Computed values

We ran DFT-PBEsol on a (11-20)-oriented hexagonal tungstic oxide surface (P6/mmm) (slab thickness = 8.6 Å) (remark: doubtful: the cells may differ in a second way, such as a distortion that only some of them made, so their differences needn't come from the stated change) and found that its VBM depth below vacuum is 6.87 eV.
When a (110)-oriented cubic zinc telluride surface (F-43m) (slab thickness = 19.7 Å) is calculated with DFT-r2SCAN, the VBM depth below vacuum is 5.43 eV. In the lab, it shows an ionisation energy of 5.76 eV ((110) face).
When a sheet of Ga3Te2Se is calculated with PBEsol+D3, the VBM depth below vacuum is 5.15 eV.
When a (11-20) slab of trigonal MgCdZn2O4 (magnesium cadmium zinc oxide) (P3m1) (slab thickness = 8.3 Å) is calculated with PBE+D3, the VBM depth below vacuum is 5.54 eV.
We ran DFT-PBE on the (110) surface of theta-Al2O3 (C2/m) (8.6 Å film) and found that its VBM depth below vacuum is 6.45 eV.
We ran HSE06@PBE on a (010)-oriented orthorhombic Pb5S4Se surface (Immm) (slab thickness = 8.9 Å) and found that its VBM depth below vacuum is 4.67 eV.
When a sheet of monoclinic HfZrS3Se (Cm) (2-layer slab) is calculated with PBE+D3(BJ), the VBM depth below vacuum is 5.99 eV.
We ran PBE+D3(BJ) on a (110)-oriented cubic boron arsenide surface (slab thickness = 20.4 Å) and found that its VBM depth below vacuum is 5.05 eV.
When the (100) surface of Sr2TiSnO6 (I4/m) (5.6 Å film) is calculated with HSEsol, the VBM depth below vacuum is 6.55 eV.
We ran DFT-PBEsol on a (11-20) film of SrAl2Si2 (strontium aluminum silicide) (slab thickness of about 8 Å, indexed in the ordered cell, Sr atoms nearest the surface replaced with Ca) and found that its VBM depth below vacuum is 4.03 eV.
When a (110) slab of tetragonal InGaN2 (indium gallium nitride) (I-42d) (slab thickness = 6.8 Å) is calculated with DFT-PBEsol, the VBM depth below vacuum is 5.37 eV.
When a (010)-oriented monoclinic lanthanum yttrium oxide surface (C2/m) (slab thickness = 7.6 Å) is calculated with DFT-PBE, the VBM depth below vacuum is 4.08 eV.
When a sheet of rucklidgeite (PbBi2Te4) (R-3m) (1 layer) is calculated with DFT-HSE06, the VBM depth below vacuum is 5.73 eV.
We ran LAK on a (100)-oriented tetragonal In5As2Sb3 surface (I-4m2) (slab thickness = 6.9 Å) and found that its VBM depth below vacuum is 4.79 eV.
When a (11-20) slab of rhombohedral Cu2ZrWO6 (copper zirconium tungsten oxide) (R-3) (slab thickness = 10.4 Å) is calculated with DFT-PBEsol, the VBM depth below vacuum is 5.67 eV.
When the (11-20) surface of KCaCO3F (P-6m2) (5.2 Å film) is calculated with DFT (LDA), the VBM depth below vacuum is 5.71 eV.
We ran DFT-PBEsol on a (100) slab of orthorhombic TiWO5 (titanium tungsten oxide) (Pmn2_1) (slab thickness = 3.8 Å) and found that its VBM depth below vacuum is 6.89 eV.
When a (010) slab of orthorhombic MgZn3O4 (magnesium zinc oxide) (Amm2) (slab thickness = 7.8 Å) is calculated with AM05, the VBM depth below vacuum is 5.28 eV.
We ran DFT (LDA) on a (010) slab of sinoite (disilicon dinitride oxide) (slab thickness = 8.3 Å) and found that its VBM depth below vacuum is 6.63 eV.
We ran DFT (LDA) on a (11-20)-oriented rhombohedral K2ClI surface (R-3m) (slab thickness = 9.1 Å) and found that its VBM depth below vacuum is 5.54 eV.
When a (11-20) slab of rhombohedral HgZnTe2 (mercury zinc telluride) (R3m) (slab thickness = 8.9 Å) is calculated with DFT-PBEsol, the VBM depth below vacuum is 5.09 eV.
When a (001)-oriented rock-salt potassium chloride surface (slab thickness = 15.6 Å) is calculated with PBE0@PBE, the VBM depth below vacuum is 7.66 eV. Measurements on KCl (Fm-3m) find an ionisation energy of 8.6 eV (slow-electron absorption).
We ran DFT (LDA) on a sheet of Hf3S5Se (Cm) (2 layers) and found that its VBM depth below vacuum is 6.19 eV.
We ran DFT-PBE on a (11-20) slab of rhombohedral MgZnO2 (magnesium zinc oxide) (R-3m) (slab thickness = 6.1 Å) and found that its VBM depth below vacuum is 4.95 eV.
When a (010)-oriented monoclinic Ge2SiN4 surface (P2_1/m) (slab thickness = 7.5 Å) is calculated with DFT-PBE, the VBM depth below vacuum is 5.83 eV.
We ran PBEsol+D3(BJ) on a sheet of Ga2SeS (P-3m1) (3 layers) (remark: doubtful) and found that its VBM depth below vacuum is 5.63 eV.
When a (110)-oriented tetragonal Ca3BN3 surface (P4/mmm) (slab thickness = 12.5 Å) is calculated with HSE06@PBE, the VBM depth below vacuum is 3.40 eV.
When a (11-20)-oriented rhombohedral silver indium telluride surface (R3m) (slab thickness = 9.2 Å) is calculated with DFT-PBEsol, the VBM depth below vacuum is 5.04 eV.
We ran revPBE+D3(BJ) on a sheet of Bi2Sb2SeTe5 (remark: doubtful) and found that its VBM depth below vacuum is 5.07 eV.
When the (100) surface of GeSiO4 (P21) (4.4 Å film) is calculated with PBE+D3(BJ), the VBM depth below vacuum is 8.34 eV.
We ran DFT-PBE on a (10-10)-oriented trigonal Al6As5P surface (P31m) (slab thickness = 6.0 Å) and found that its VBM depth below vacuum is 5.49 eV.
When a (10-10)-oriented 2H-SiGe surface (H-terminated 6.8 Å slab) is calculated with DFT-PBE, the VBM depth below vacuum is 4.56 eV.